compound & symmetry & case & theory & remark & cell volume per atom [A^3/atom] & expt. \\
\hline
AlN$_{4}$Y$_{3}$ & No. 215 & - & RPBE & - & 16.5 & - \\
MgB2H8 & P42nm & +1% biaxial strain in the (100) plane & MACE-MPA-0 (machine-learned potential) & - & 9.1 & - \\
CaMnSSe & No. 160 & - & PET-OMat-S (machine-learned potential) & not the ground state & 21.7 & - \\
β-K2SO4-type Ba$_{2}$O$_{4}$Si & - & - & PET-OMAD-S (machine-learned potential) & - & 15.7 & volume 15.84 Å³/atom (diffraction) \\
CoGe$_{6}$Ni$_{2}$ & No. 139 & (001) in-plane biaxial strain of -0.5% & MACE-MPA-0 (machine-learned potential) & - & 15.7 & - \\
Ba$_{2}$O$_{6}$PbSn & No. 123 & - & DFT (PBEsol) & - & 14.8 & - \\
NaLaSn2O6 & Fm-3m & - & DFT (PBEsol) & - & 13.5 & - \\
Hf$_{2}$MoN$_{3}$ & No. 164 & - & PET-MAD-S 1.6 (machine-learned potential) & - & 11.1 & - \\
Ba3GdInS6 & R-3c & - & PBE+U & - & 27.3 & volume 26.42 Å³/atom (153 K, diffraction) \\
CuInNi & No. 156 & - & SevenNet-l3i5 (machine-learned potential) & - & 14.5 & - \\
Sn2GeTe3 & P-3m1 & +1% biaxial strain in the (11-20) plane & r2SCAN meta-GGA & - & 30.9 & - \\
rock salt ClLi & - & - & DFT (PBE) & - & 17.0 & volume 17.00 Å³/atom (diffraction) \\